1. wurtzite InAs (space group P63mc, hexagonal), +1% axial strain in the [0001] direction: PBE0 volume 28.4 Å³/atom; vs experiment: unstrained InAs (F-43m): volume 27.79 Å³/atom (diffraction)
2. Zr4MoN4 (space group I4/m), -1.5% biaxial strain in the (001) plane: DFT-PBEsol volume 12.2 Å³/atom
3. NbSn2S2Se4 (space group P3m1, trigonal): rev-vdW-DF2 volume 23.0 Å³/atom
4. Co2NiGa3 (space group P4/mmm, tetragonal): DFT-PBEsol volume 11.8 Å³/atom
5. ordered Cs2Rb0.5K0.5As (space group P-62m, hexagonal): DFT-PBEsol volume 43.4 Å³/atom
6. Sr3Zn2Sn2 (space group Immm, orthorhombic), biaxial ε∥ = -3%, (001) plane: DFT-r2SCAN volume 29.9 Å³/atom
7. C15 ZrCo2 (space group Fd-3m, cubic), biaxial ε∥ = +1.5%, (001) plane: MACE-MPA-0 (machine-learned potential) volume 14.0 Å³/atom; vs experiment: unstrained ZrCo2 (Fd-3m): volume 13.89 Å³/atom (diffraction)
8. TiCo (space group Pm-3m, cubic), -2.4% axial strain in the [111] direction: PET-OMat-S (machine-learned potential) volume 13.1 Å³/atom
9. Ir2CoZn (space group C2/m, monoclinic), parallel spin alignment: BLYP (remark: doubtful) volume 14.2 Å³/atom
10. Ba2HfZrF12 (space group C222): DFT-r2SCAN volume 14.8 Å³/atom
11. ZnPd2In (space group Fm-3m, cubic): DFT-r2SCAN volume 15.8 Å³/atom
12. ZrPdAuPb (space group F-43m, cubic): HSEsol volume 19.1 Å³/atom
13. HfNb2AlC2 (space group P63/mmc, hexagonal): DFT-r2SCAN volume 13.9 Å³/atom
14. TiWMn4 (space group F-43m): r2SCAN-L volume 12.4 Å³/atom
15. ReWS3Se (space group P3m1, trigonal): rVV10 volume 19.3 Å³/atom
16. KBeP (space group P63/mmc, hexagonal): revTPSS volume 20.9 Å³/atom